{"formula": "MoP4", "sg": "C2/c", "xc": "r2SCAN", "theoretical band gap [eV]": 0.00}
{"formula": "sodium tin trichloride", "sg": "Pna21", "xc": "DD-r2SCANH with spin-orbit coupling", "theoretical band gap [eV]": 5.19}
{"formula": "CdCs2Ge4", "sg": "Imm2", "xc": "HSE06", "theoretical band gap [eV]": 1.67}
{"formula": "SmTc2Ge2", "sg": "I4/mmm", "xc": "r2SCAN", "remark": "4f levels left out", "theoretical band gap [eV]": 0.00}
{"formula": "palladium selenate", "sg": "C2/c", "case": "start: r²SCAN", "xc": "GW (G0W0 from r2SCAN)", "theoretical band gap [eV]": 3.43}
{"formula": "beta-indium monoselenide", "xc": "HSE06 with spin-orbit coupling", "theoretical band gap [eV]": 1.05, "expt.": "band gap 1.34 eV (12 K, photoluminescence)"}
{"formula": "ReBiCs2O6", "sg": "Cm", "xc": "HSE06", "theoretical band gap [eV]": 2.62}
{"formula": "SnCa2AsBr5", "sg": "P3m1", "xc": "HSE06", "theoretical band gap [eV]": 1.95}
{"formula": "digallium pentatelluride", "sg": "I4/m", "xc": "HSE06", "theoretical band gap [eV]": 1.52, "expt.": "Ga2Te5 (I4/m): smallest direct gap 1.36 eV (film, optical absorption corrected for scattering)"}
{"formula": "scandium oxyiodide", "sg": "C2/m", "xc": "evGW0", "theoretical band gap [eV]": 4.64}
{"formula": "rubidium calcium chloride", "sg": "Pm-3m", "xc": "r2SCAN+rVV10", "theoretical band gap [eV]": 5.69}
{"formula": "thallium monotelluride", "sg": "Fm-3m", "xc": "r2SCAN+rVV10", "theoretical band gap [eV]": 0.00}
{"formula": "PtSrH4", "sg": "P4/mmm", "xc": "r2SCAN", "theoretical band gap [eV]": 0.25}
{"formula": "lanthanum(III) sulfate", "sg": "C2/c", "xc": "HSE06", "theoretical band gap [eV]": 7.42}
{"formula": "LiHg2S2I", "sg": "Cmc21", "xc": "r2SCAN", "theoretical band gap [eV]": 1.39}
{"formula": "Cu2Sr3O4Br2", "sg": "I4/mmm", "xc": "vdW-DF-cx", "theoretical band gap [eV]": 0.00}